MnCN2 (R-3m): theory against experiment

Band gap. Measurements give 3.4 eV (powder, 295 K, N K-edge X-ray emission and absorption). Calculations give 4.43 eV with revPBE0, 1.84 eV with r²SCAN+rVV10, 1.11 eV with WC, 1.92 eV with r2SCAN, 3.13 eV with PBEsol+DMFT, 3.68 eV with GW (G₀W₀@r²SCAN), 0.65 eV with PBEsol, 1.67 eV with MS2, 0.96 eV with vdW-DF-C09, 0.94 eV with AM05 and 3.33 eV with HSE06.

Lattice constant c. Measurements give 14.347 Å (293 K, X-ray diffraction). Calculations give 14.28 Å with r2SCAN.

Lattice constant a. Experiment gives 3.358 Å (293 K, X-ray diffraction). Calculations give 3.324 Å with r2SCAN.